Calculated properties

According to r²SCAN+rVV10, MnSiO3 (Pmma) (on the lattice of CuSiO3) (remark: without LO-TO splitting) has a highest-frequency Γ mode without LO–TO splitting of 1113 cm⁻¹.
According to HSE06, Mo<sub>3</sub>Nb<sub>2</sub>Ti (#65) has a calculated E<sub>g</sub> of 0.00 eV.
At the r2SCAN level, gamma-TiCu (P4/nmm) (+2.4% biaxial strain in the (100) plane) shows a volume of 14.4 Å3/atom. Experiment gives unstrained TiCu (P4/nmm) a volume of 14.22 Å³/atom (diffraction).
According to PBEsol+DMFT, SnMnS<sub>4</sub> (#10) (+3% shear strain between [010] and [001]) has a calculated E<sub>g</sub> of 0.21 eV.
According to PBEsol+SOC, SnSbAs<sub>2</sub> (#8) has a calculated E<sub>g</sub> of 0.00 eV.
At the HSE06 level, Al<sub>2</sub>In<sub>3</sub>Sb<sub>2</sub>As<sub>3</sub> (#160) shows a calculated E<sub>g</sub> of 0.23 eV.
According to PBEsol, YNbO4 (I41/amd) has a bulk modulus B of 135 GPa.
According to HSE06, VY<sub>2</sub>PO<sub>8</sub> (#119) has a calculated E<sub>g</sub> of 4.67 eV.
According to LAK, AgSr<sub>2</sub>Si (#38) has a calculated E<sub>g</sub> of 0.00 eV.
At the WC level, RhRuSrAs<sub>2</sub> (#119) shows a near-Fermi-level density of states (DOS, window half-width ≈ 0.2 eV) of 0.389 states/eV per atom.
At the r2SCAN level, SnGe (P-3m1) shows an ab-plane ρ × λ of 46.99 10⁻¹⁶ Ω m² and a ρλ along the c-axis of 103.6 10⁻¹⁶ Ω m².
According to PET-OMAD-S (machine-learned potential), IrBa<sub>2</sub>H<sub>5</sub> (#107) has a bulk modulus B of 36 GPa.
At the SevenNet-l3i5 (machine-learned potential) level, TlMgLiF<sub>4</sub> (#107) (remark: without LO-TO splitting) shows a highest-frequency Γ mode without LO–TO splitting of 512 cm⁻¹.
According to PBEsol, HfZnSc<sub>2</sub>O<sub>6</sub> (#146) has an enthalpy of formation of -3.16 eV/atom.
At the r2SCAN level, BiLaO<sub>4</sub> (#88) shows an enthalpy of formation of -2.15 eV/atom.
According to r2SCAN, TaTlK<sub>2</sub>Se<sub>4</sub> (#121) (remark: without LO-TO splitting) has a highest-frequency Γ mode without LO–TO splitting of 271 cm⁻¹.
According to PET-OMat-S (machine-learned potential), VNb<sub>3</sub>C<sub>2</sub>N<sub>2</sub> (#166) has an elastic stiffness constant C<sub>44</sub> of 179.5 GPa, a ν<sub>VRH</sub> of 0.283, a speed of sound (longitudinal, polycrystalline) of 8.041 km s⁻¹, a polycrystalline shear wave velocity of 4.426 km s⁻¹ and a θ<sub>D</sub> from the mean sound velocity of 666.5 K.
At the vdW-DF2 level, LaVO<sub>4</sub> (lanthanum orthovanadate) (#88) (started as C2/c) shows a volume of 14.5 Å3/atom. When LaVO4 (P21/c) is measured, the volume is 13.90 Å³/atom (293 K, diffraction).
According to r²SCAN-L, Nb3Rh (Pm-3n) has a near-Fermi-level density of states (DOS, window half-width ≈ 0.2 eV) of 0.740 states/eV per atom.
According to PBEsol, ordered GaSe<sub>0.75</sub>S<sub>1.25</sub> (#1) (-1.2% biaxial strain in the (001) plane) (remark: doubtful) has an average ε<sub>∞</sub> of 8.703 and a zero-frequency electronic refractive index (directional average) of 2.950.
According to mBEEF, Mn<sub>2</sub>MoSi (#225) has a calculated E<sub>g</sub> of 0.00 eV.
According to HSE06, rock-salt TaC (Fm-3m) (-1% biaxial strain in the (110) plane) has a near-Fermi-level density of states (DOS, window half-width ≈ 0.2 eV) of 0.254 states/eV per atom, an average v<sub>F</sub> of 11.72 10⁵ m/s, a strain energy per atom of 4.838 meV atom⁻¹ and an average in-plane stress (tensile positive) of -7.447 GPa.
According to r²SCAN+D3(BJ), 1T-stannic selenide (#164) (+1% uniaxial strain along [0001]) has a wavenumber of the lowest-lying optical phonon at the Brillouin zone centre (negative if imaginary) of 121.5 cm⁻¹, a mean phonon thermal conductivity κ<sub>ph</sub> at a temperature of 300 K of 6.883 W/m·K, a basal-plane (⊥ c) lattice thermal conductivity at T = 300 K of 9.661 W/m·K, a lattice contribution to the c-axis thermal conductivity at 300 K of 1.328 W/m·K and an average lattice thermal conductivity of the isotopically pure crystal at 300 K of 7.010 W/m·K. When unstrained SnSe2 (P-3m1) is measured, the thermal conductivity is 6.9 W/(m K) (single crystal, in the basal plane, 300 K, laser flash) and the thermal conductivity is 0.9 W/(m K) (single crystal, along c, 300 K, laser flash).
According to r2SCAN, B<sub>4</sub>PAsSb<sub>2</sub> (#38) (-0.75% biaxial strain in the (010) plane) has a volume of 15.1 Å3/atom.